We ran DFT (PBE) on InGaSe2 (space group P4/mmm) and found that its cell parameter a is 4.074 Å and its c lattice constant is 5.741 Å.

When barium iodide (space group P-62m) is calculated with DFT (PBEsol), the cell parameter a is 9.049 Å and the c lattice constant is 5.092 Å. In the lab, BaI2 (P-62m) shows a = 9.147, c = 5.173 Å (anti-Fe2P type, powder, high-pressure form).

We ran DFT (PBEsol) on Y4O3S3 (space group Pm) and found that its cell parameter a is 6.327 Å, its b lattice parameter is 3.761 Å, its c lattice constant is 7.747 Å, its theoretical density is 4.519 g/cc, its average nearest-neighbor distance ⟨dNN⟩ is 2.362 Å and its conventional unit-cell parameter β is 94.90 °.

When Ge11Si (space group P3m1) is calculated with DFT (PBEsol), the cell parameter a is 4.005 Å and the c lattice constant is 19.61 Å.

We ran DFT (PBEsol) on As substituting for Sb in KMgSb (space group P63mc) (1 in 8) and found that its cell parameter a is 4.761 Å, its c lattice constant is 11.61 Å, its mean dopant–neighbour distance over the 3 closest atoms is 2.632 Å and its volume change per atom is -2.112 %.

We ran DFT-LDA on substitutional S on the As site in B2AsSb (space group R3m) (25% S doping) and found that its cell parameter a is 3.526 Å, its c lattice constant is 17.08 Å, its mean dopant–neighbour distance over the 4 closest atoms is 2.128 Å and its volume change per atom is -0.698 %.

When substitutional Si on the In site in InGaAlN3 (space group Imm2) (1 out of 5) is calculated with DFT (PBEsol), the cell parameter a is 3.245 Å, the b lattice parameter is 3.248 Å, the c lattice constant is 13.65 Å, the mean dopant–neighbour distance over the 4 closest atoms is 1.795 Å and the volume change per atom is -2.521 %.

We ran DFT (PBE) on Be5Pd (space group Cm) (under -0.5% of biaxial strain in the (110) plane) and found that its cell parameter a is 7.316 Å, its b lattice parameter is 4.214 Å and its c lattice constant is 4.243 Å.

When Sb substituting for Si in hexagonal WSi2 (space group P6222) (16.7% Sb) is calculated with DFT (PBE), the cell parameter a is 4.761 Å, the c lattice constant is 6.827 Å, the mean dopant–neighbour distance over the 10 closest atoms is 2.760 Å and the volume change per atom is 9.517 %.

We ran DFT (PBEsol) on beta-Si3N4 (space group P63/m) and found that its cell parameter a is 7.627 Å, its c lattice constant is 2.911 Å, its theoretical density is 3.177 g/cc, its average nearest-neighbor distance ⟨dNN⟩ is 1.737 Å and its mean nearest-neighbour (NN) distance of silicon for a coordination number of 4 is 1.739 Å. In the lab, Si3N4 (P63/m) shows a = 7.586, c = 2.902 Å (β) and a density of 3.2 g/cm³ (ceramic, hot-pressed, >95% Si3N4).

When FeCoO2 (space group P4/mmm) is calculated with DFT (PBEsol) (remark: not the ground state), the cell parameter a is 2.990 Å, the c lattice constant is 4.188 Å, the theoretical density is 6.511 g/cc, the average nearest-neighbor distance ⟨dNN⟩ is 2.094 Å and the shortest interatomic distance is 2.094 Å.

We ran DFT (PBEsol) on substitutional Mg on the Al site in wurtzite aluminum nitride (1-in-18 doping, with -0.5% equibiaxial strain parallel to (0001)) and found that its cell parameter a is 3.098 Å, its c lattice constant is 5.040 Å, its mean dopant–neighbour distance over the 4 closest atoms is 2.031 Å and its volume change per atom is 0.827 %.

When substitutional N on the O site in rutile vanadium dioxide (1 out of 16) is calculated with DFT-LDA, the cell parameter a is 4.530 Å, the c lattice constant is 2.738 Å, the mean dopant–neighbour distance over the 3 closest atoms is 1.839 Å and the volume change per atom is 0.371 %.

We ran DFT-LDA on substitutional Nb on the Sn site in SnSiGe2 (space group P3m1) (1-in-9 doping, with +2% equibiaxial strain parallel to (0001)) and found that its cell parameter a is 4.146 Å, its c lattice constant is 6.707 Å, its mean dopant–neighbour distance over the 4 closest atoms is 2.497 Å and its volume change per atom is 0.124 %.

When La substituting for Th in ThPtSn (space group F-43m) (1 in 8) is calculated with r2SCAN meta-GGA, the cell parameter a is 6.803 Å, the mean dopant–neighbour distance over the 4 closest atoms is 3.030 Å and the volume change per atom is 0.246 %.

When zinc rhodium oxide (space group Fd-3m) is calculated with DFT (PBE), the cell parameter a is 8.617 Å, the theoretical density is 6.959 g/cc, the average nearest-neighbor distance ⟨dNN⟩ is 2.039 Å and the mean nearest-neighbour (NN) distance of zinc for a coordination number of 4 is 2.029 Å. Experiment gives it a = 8.54 Å (powder).

When substitutional I on the Se site (site 1 of 3) in a sheet of antimony triselenide (16.7% I doping) is calculated with DFT-LDA, the cell parameter a is 3.934 Å, the b lattice parameter is 10.51 Å, the out-of-plane distance between the outermost atoms is 5.658 Å, the mean dopant–neighbour distance over the 5 closest atoms is 3.304 Å and the change in the in-plane area per atom is 9.527 %.

We ran DFT (PBEsol) on Ti2Mo2CN3 (space group Imm2) and found that its cell parameter a is 2.867 Å, its b lattice parameter is 11.02 Å, its c lattice constant is 4.967 Å, its theoretical density is 7.229 g/cc, its average nearest-neighbor distance ⟨dNN⟩ is 2.121 Å and its shortest interatomic distance is 2.106 Å.

When orthorhombic copper germanium selenide is calculated with DFT (PBEsol), the cell parameter a is 3.977 Å, the b lattice parameter is 11.67 Å, the c lattice constant is 5.486 Å, the theoretical density is 5.697 g/cc, the average nearest-neighbor distance ⟨dNN⟩ is 2.374 Å and the shortest interatomic distance is 2.367 Å. Experimentally, it has a = 5.55 Å (on the paper's own axes) and a density of 5.65 g/cm³.

When CdZnSe2 (space group R3m) is calculated with DFT (PBEsol), the cell parameter a is 4.132 Å, the c lattice constant is 20.45 Å, the theoretical density is 5.533 g/cc, the average nearest-neighbor distance ⟨dNN⟩ is 2.490 Å and the shortest interatomic distance is 2.433 Å.

When GeSe2 (space group P-3m1) is calculated with rev-vdW-DF2, the cell parameter a is 3.624 Å, the c lattice constant is 6.055 Å, the theoretical density is 5.559 g/cc, the average nearest-neighbor distance ⟨dNN⟩ is 2.589 Å and the mean interlayer spacing ⟨d⟩ is 6.055 Å. In the lab, GeSe2 (orthorhombic) shows a density of 4.345 g/cm³.

When substitutional Sb on the Cd site (site 4 of 4) in Cd4HgTe5 (space group Cm) (1 out of 12) is calculated with DFT (PBE), the cell parameter a is 8.213 Å, the b lattice parameter is 4.697 Å, the c lattice constant is 19.49 Å, the mean dopant–neighbour distance over the 4 closest atoms is 3.055 Å and the volume change per atom is 2.027 %.

We ran DFT (PBEsol) on substitutional Cd on the Mg site (next to 1 S and 3 Se) in Mg3SSeTe (space group P3m1) (1 out of 12) and found that its cell parameter a is 4.244 Å, its c lattice constant is 10.48 Å, its mean dopant–neighbour distance over the 4 closest atoms is 2.617 Å and its volume change per atom is 0.630 %.

We ran DFT (PBE) on orthorhombic NiGe (space group Pnma) and found that its cell parameter a is 5.393 Å, its b lattice parameter is 3.485 Å, its c lattice constant is 5.842 Å, its theoretical density is 7.944 g/cc, its average nearest-neighbor distance ⟨dNN⟩ is 2.353 Å and its shortest interatomic distance is 2.353 Å. In experiments on it, a = 5.4, b = 3.45, c = 5.85 Å (powder, X-ray diffraction, on the paper's own axes).

When substitutional Ni on the Cu site in chalcopyrite copper aluminum sulfide (1 out of 8) is calculated with DFT (PBE), the cell parameter a is 5.337 Å, the c lattice constant is 10.48 Å, the mean dopant–neighbour distance over the 4 closest atoms is 2.274 Å and the volume change per atom is -0.496 %.

When substitutional In on the Si site (4-fold site) in Si5C4Ge (space group I-4) (1 out of 20) is calculated with DFT (PBE), the cell parameter a is 7.331 Å, the c lattice constant is 4.661 Å, the mean dopant–neighbour distance over the 4 closest atoms is 2.228 Å and the volume change per atom is 2.410 %.

We ran DFT (PBE) on substitutional Br on the S site (next to 1 Hf and 2 Sn) in HfTiSn2S8 (space group C2/m) (1 out of 16) and found that its cell parameter a is 12.53 Å, its b lattice parameter is 7.581 Å, its c lattice constant is 7.201 Å, its mean dopant–neighbour distance over the 3 closest atoms is 2.881 Å and its volume change per atom is 2.638 %.

We ran DFT (PBE) on substitutional Mg on the Li site in LiC (space group Immm) (1-in-32 doping, with -1% equibiaxial strain parallel to (001)) and found that its cell parameter a is 3.592 Å, its b lattice parameter is 4.782 Å, its c lattice constant is 5.417 Å, its mean dopant–neighbour distance over the 7 closest atoms is 2.344 Å and its volume change per atom is 0.551 %.

When Ni2AlO4 (space group I41/amd) is calculated with DFT (PBE) (remark: not the ground state), the cell parameter a is 5.711 Å and the c lattice constant is 8.364 Å.

We ran DFT (PBEsol) on NbVC (space group P3m1) and found that its cell parameter a is 2.999 Å, its c lattice constant is 4.718 Å, its theoretical density is 7.044 g/cc, its average nearest-neighbor distance ⟨dNN⟩ is 2.076 Å and its shortest interatomic distance is 2.031 Å.

We ran DFT (PBEsol) on Ga substituting for Ni (next to 6 Cu and 6 Ni) in CoNi2Cu3 (space group P3m1) (12.5% Ga) and found that its cell parameter a is 2.485 Å, its c lattice constant is 12.29 Å, its mean dopant–neighbour distance over the 12 closest atoms is 2.508 Å and its volume change per atom is 1.254 %.

We ran r2SCAN meta-GGA on substitutional F on the O site (next to 1 Sc and 2 Ta) in scandium tantalate (space group I-4m2) (12.5% F doping) and found that its cell parameter a is 4.000 Å, its c lattice constant is 10.16 Å, its mean dopant–neighbour distance over the 3 closest atoms is 2.213 Å and its volume change per atom is 2.247 %.